Task: estimate the r2SCAN result for Al6CrZr [P4/mmm, no. 123].
Answer: volume 16.1 Å^3/atom

Q: What does r2SCAN give for Au4Pd4Mn [I4/mmm, no. 139]?
A: The volume is 16.0 Å^3/atom.

Task: estimate the r2SCAN result for In8PdCe2 [P4/mmm, no. 123].
Answer: volume 24.8 Å^3/atom

Q: What does r2SCAN give for Pd2CaF11 [I4/mcm, no. 140]?
A: The volume is 14.0 Å^3/atom.

Q: What does r²SCAN+rVV10 give for Y4Sr3S8 [C2/m, no. 12]?
A: The volume is 24.8 Å^3/atom.

Q: What does r2SCAN give for GaAgY3 [Cmcm, no. 63]?
A: The volume is 25.6 Å^3/atom.

Q: What does r2SCAN give for ZrTiCo2 [Cmcm]?
A: The volume is 15.0 Å^3/atom.

Q: What does r2SCAN give for γ-KNO3?
A: The volume is 15.1 Å^3/atom.
Experiment gives KNO3 (R3m) a volume of 15.92 Å³/atom (diffraction).

Task: estimate the r2SCAN result for Ta2LaRbO7 [P4/mmm, no. 123].
Answer: volume 15.3 Å^3/atom

Task: estimate the r2SCAN result for AlAu6Ba [R-3m, no. 166].
Answer: volume 22.5 Å^3/atom

Q: What does r²SCAN+rVV10 give for Re2CuAgO8 [C2/m, no. 12]?
A: The volume is 15.2 Å^3/atom.

Q: What does r2SCAN give for Sn5In6Ba3 [Pmmn, no. 59]?
A: The volume is 31.8 Å^3/atom.